LDA+SOC run on trigonal dimanganese nitride (Mn2N) (space group P-31m, no. 162) finished: net spin moment = 1.2 μB per atom
LDA run on hexagonal Zr3Sn (space group P6_3/mmc, no. 194) finished: density of electronic states g(E) within roughly 0.2 eV on either side of the Fermi level = 0.867 states/eV per atom
vdW-DF2 run on trigonal Cs2LiCrH6 (space group P-3m1, no. 164), spins alternating (0001) planes finished: calculated energy band gap = 2.5 eV
HSE06 run on tetragonal Cs2SH2Br4 (space group I4/mmm, no. 139) finished: calculated energy band gap = 1.4 eV
r2SCAN+D3(BJ)-ATM+SOC run on Ba3SiAlSn2 (space group Imm2) finished: atomic volume = 34 A^3/atom
optB88-vdW run on tetragonal YHfGe (space group P4/nmm, no. 129), on the lattice of YTiGe finished: calculated energy band gap = 0.0 eV
r2SCAN run on monoclinic La4WAs2Te (space group P2/m, no. 10) finished: Debye characteristic temperature from elastic data = 222.2 K
r2SCAN run on orthorhombic Zr3AlN (space group Cmcm, no. 63), +3% uniaxial strain along [010], other dimensions held finished: average nearest-neighbor distance = 2.412 Å, distance from nitrogen to the closest atom in its first coordination shell = 2.279 Å, longest N–neighbour distance in the first coordination sphere = 2.312 Å
PET-OMat-S (machine-learned potential) run on Ag4NiIn3 (space group P2/m) finished: incompressibility = 73 GPa
PET-OMat-S (machine-learned potential) run on trigonal Zn4TaNbO9 (space group P3c1, no. 158) finished: lowest ω_opt(Γ) (< 0 if imaginary) = 51.52 cm⁻¹
mBEEF run on tetragonal LuFeSi (space group P4/nmm, no. 129) finished: atomic volume = 16 A^3/atom
PBEsol+DMFT run on tetragonal Cu2MnCl4 (space group I-4, no. 82) finished: long-time d-shell moment in the paramagnet (maximum over sites) = 4.864 μ_B, maximum instantaneous local moment of a d shell = 4.877 μ_B
r2SCAN+D3(BJ) run on monoclinic sulfur (S) (space group C2/c, no. 15), at 4 GPa finished: hole effective mass (harmonic mean over directions) = 1.322 m₀
LDA run on trigonal SnZrMoS6 (space group P3m1, no. 156) finished: calculated energy band gap = 0.0 eV
BEEF-vdW run on monoclinic Ba2WAgO6 (space group C2/m, no. 12) finished: density of electronic states g(E) within roughly 0.2 eV on either side of the Fermi level = 0.240 states/eV per atom
r2SCAN run on cubic Li2RhGa (space group F-43m, no. 216), +2.4% biaxial strain in the (001) plane finished: lowest ω_opt(Γ) (< 0 if imaginary) = 163.9 cm⁻¹
r2SCAN run on cubic MnFe3N4 (space group P-43m, no. 215) finished: atomic volume = 10 A^3/atom
PET-OMAD-S (machine-learned potential) run on orthorhombic TiAl2 (space group Pmmn, no. 59), +1.5% biaxial strain in the (001) plane finished: strain energy Es = 3.951 meV per atom, mean in-plane stress (negative in compression) = 2.445 GPa
MACE-MPA-0 (machine-learned potential) run on YO2 (space group P42/mnm) finished: atomic volume = 17 A^3/atom [lab value: YO2 (P21/c): volume = 17.16 Å³/atom (diffraction)]
r2SCAN run on trigonal AuNi2InSn4 (space group P-3m1, no. 164), -1% biaxial strain in the (11-20) plane finished: density of electronic states g(E) within roughly 0.2 eV on either side of the Fermi level = 0.389 states/eV per atom, strain energy Es = 1.952 meV per atom, mean in-plane stress (negative in compression) = -1.550 GPa
HSE06 run on rhombohedral Lu2GeSe (space group R-3m, no. 166) finished: atomic volume = 24 A^3/atom
MACE-MPA-0 (machine-learned potential) run on orthorhombic Cu2TeS (space group Cmc2_1, no. 36) finished: lowest ω_opt(Γ) (< 0 if imaginary) = 32.50 cm⁻¹
r2SCAN+rVV10 run on orthorhombic Sc3Mn2PtGe3 (space group Amm2, no. 38), no spin finished: density of electronic states g(E) within roughly 0.2 eV on either side of the Fermi level = 0.574 states/eV per atom
r2SCAN run on tetragonal Sc4PdAg3 (space group P4/mmm, no. 123) finished: a = 3.366 Å, c-axis length = 13.69 Å, ρ = 6.531 g/cm3, average nearest-neighbor distance = 2.916 Å
MACE-MPA-0 (machine-learned potential) run on rhombohedral CsTiS2 (space group R3m, no. 160) finished: G_VRH = 26.08 GPa, VRH-averaged elastic modulus E = 66.31 GPa, C11 = 71.30 GPa, C12 = 27.25 GPa, C13 = 33.98 GPa, C33 = 114.5 GPa
r2SCAN run on Ag2CuSiSTe3 (space group Cm) finished: ρ = 5.729 g/cm3, average nearest-neighbor distance = 2.409 Å, a = 7.792 Å, unit cell dimension b = 8.393 Å, c-axis length = 7.464 Å, ∠(a, c) of the conventional cell = 120.9 deg
PBEsol run on tetragonal Zr2VCu3 (space group P4/mmm, no. 123) finished: C33 = 175.4 GPa, C44 = 52.19 GPa, polycrystalline Poisson's ratio ν (Hill average) = 0.406
HSE06 run on orthorhombic Ta2Pt2GeSi (space group Pmc2_1, no. 26) finished: calculated energy band gap = 0.0 eV
r2SCAN run on monoclinic SrCaP4 (space group C2, no. 5), at 1 GPa finished: longest Ca–neighbour distance in the first coordination sphere = 3.163 Å, volumetric strain = -2.385 %
SG4 run on tetragonal SnPb2Si13 (space group P-42m, no. 111) finished: ΔHf = 0.2 eV/atom
PBEsol run on tetragonal Fe6GaTl (space group P4/mmm, no. 123), -1.5% biaxial strain in the (001) plane finished: strain energy Es = 2.849 meV per atom, mean in-plane stress (negative in compression) = -2.472 GPa
LDA run on orthorhombic PdTeSe (space group Pmn2_1, no. 31) finished: incompressibility = 104 GPa